Simulation summary

AgCuPt3W (I4/mmm) by EAM (force field) => shear modulus (Hill average) 53.12 GPa, Young's modulus (Hill average) 146.3 GPa, highest zone-centre vibration of the computed cell 199.5 cm⁻¹, energy of mixing from WPt3Cu2 and WPt3Ag2 in the P4/mmm structure 22.44 meV/atom, Poisson's ratio (Hill average) 0.377, longitudinal speed of sound in a polycrystal 3.934 km/s
PtAl8 (I4/mmm), Ir substituting for Pt, 1 in 8 by DFT-r2SCAN => substitution energy 0.04 eV
LT-PtTiGe, rhodium incorporated on the germanium sublattice (Rh_Ge), 1 in every 8 substituted by r2SCAN+D3(BJ) => calculated widest gap near the Fermi level 0.202 eV, calculated gap between filled and empty levels 0.000 eV
A15 W3Si, neutral hydrogen at an interstitial site (H_i), simulation box of 32 atoms by DFT-PBEsol => density of states within about 0.4 eV of the Fermi level 0.427 states/eV per atom
ZnCdBeTe3 (P3m1) by DFT-r2SCAN => electron effective mass 0.14 m_e
TlMoO4 (Cmmm) by DFT-r2SCAN => magnetic moment 0.17 μB/atom
MnNi6Al (P4/mmm) by DFT-PBEsol => magnetic moment 0.61 μB/atom [experiment: MnNi6Al (alloy, Pm-3m): saturation moment per atom = 0.4662 μB (vibrating sample magnetometer down to 4.2 K)]
Zn2BaO3 (Immm) by DFT-HSE06 => calculated widest gap near the Fermi level 3.145 eV, calculated gap between filled and empty levels 3.145 eV
Co3Mo(100) surface (Pmmn), 6.0 Å thin film by r2SCAN+rVV10 (remark: doubtful: it includes the strain energy of another functional's geometry) => surface energy 2.96 J/m2
Pd5Pt2(001) surface (C2/m), 6.1 Å thin film by DFT-r2SCAN => work function 4.78 eV
Pd9Hf2La (P4/mmm) by DFT-r2SCAN => lattice constant a 4.058 Å, lattice constant c 12.14 Å
Ni4Pd4Rh(110) surface (I4/mmm), 16.8 Å thin film by DFT-r2SCAN => magnetic moment 0.69 μB/atom
Nb3CN2(001) surface (Immm), 18.8 Å thin film by AM05 (remark: doubtful: it includes the strain energy of another functional's geometry) => surface energy 2.10 J/m2
Sn4Au2Pd(010) surface (C2/m), 4.2 Å thin film by DFT-HSE06 => density of states within about 0.2 eV of the Fermi level 0.448 states/eV per atom
VTiAs(100) surface (P4/nmm), 7.1 Å thin film by DFT-r2SCAN => calculated band gap 0.00 eV
In6NP3As2 (Cm), neutral phosphorus monovacancy (V_P) (site 2 of 3), vs. pure elements, 36 atoms/cell by r2SCAN+D3(BJ)-ATM (remark: doubtful) => formation energy 2.14 eV
GeAs2Te4 (R-3m), iron incorporated on the germanium sublattice (Fe_Ge), 14.3% Fe substitution by r2SCAN+rVV10 => calculated widest gap near the Fermi level 0.235 eV, calculated gap between filled and empty levels 0.235 eV
CrW (Pm-3m), vanadium incorporated on the tungsten sublattice, 25% V substitution by DFT-r2SCAN => density of states within about 0.4 eV of the Fermi level 0.533 states/eV per atom
Ga5PAs2Sb2(100) surface (I-4m2), 6.2 Å thin film by DFT-PBEsol (remark: doubtful) => work function 4.74 eV
VWS2Te2 (P-6m2), antimony incorporated on the vanadium sublattice (Sb_V), 1 in every 4 substituted by DFT-PBEsol => density of states within about 0.4 eV of the Fermi level 0.514 states/eV per atom, spin polarisation near the Fermi level 2.74 %, net spin moment of the cell 2.811 μB, largest spin moment on one atom 0.991 μB
AlInMg (I4mm), neutral antisite indium on the magnesium sublattice (In_Mg), vs. pure elements, 27 atoms/cell by DFT-PBEsol (remark: doubtful) => formation energy 0.23 eV
Al4N2PAs(11-20) surface (P3m1), 5.3 Å thin film by DFT-PBEsol => surface energy 0.68 J/m2
Ni3PtFe3Mn (P4mm) by SevenNet-0 (machine-learned potential) => bulk modulus 164 GPa
Al8Ca3Ba (Cm) by r2SCAN+SOC => density of states within about 0.4 eV of the Fermi level 0.475 states/eV per atom